compound  space group  theory  result  measured
ZnWO4  P2/c  revTPSS  ΔHf -1.9 eV per atom  formation enthalpy = -2.129 eV/atom (sanmartinite, 298 K)
Nb₄AlC₃ MAX phase  -  HSE06+D3  rigidity modulus μ of the isotropic aggregate 181 GPa; effective isotropic Young modulus Y 439 GPa; orientation-averaged Poisson's ratio 0.216; C11 504 GPa; C12 144 GPa; C13 154 GPa  shear modulus = 127 GPa, Young's modulus = 306 GPa (413 MAX phase), Poisson's ratio = 0.2 (413 MAX phase)
hcp holmium  P6₃/mmc, #194  rVV10  bulk modulus B0 45 GPa  bulk modulus = 40.2 GPa (hexagonal)
CdI2-type cobalt(II) iodide  -  GGA-PBEsol  spin moment at the Co site 0.89 Bohr magnetons  -
L21 Co₂MnSi  -  r²SCAN  spin moment at the Mn site 3.09 Bohr magnetons  ordered moment = 3.6 μB (L21, for Mn)
mercuric sulfate (HgSO₄)  Pmn2₁, #31  r²SCAN  ΔHf -1.1 eV per atom  formation enthalpy = -704.17 kJ/mol, or -1.2164 eV/atom (298 K)
hexagonal La2O3  P-3m1  MS2  ΔHf -3.5 eV per atom  formation enthalpy = -430.5 kcal/mol (298 K)
zinc bromide (ZnBr₂)  I4₁/acd, #142  vdW-DF3-opt2  cell parameter a 11.173 Å; cell length c 21.937 Å  a = 11.434, c = 21.8 Å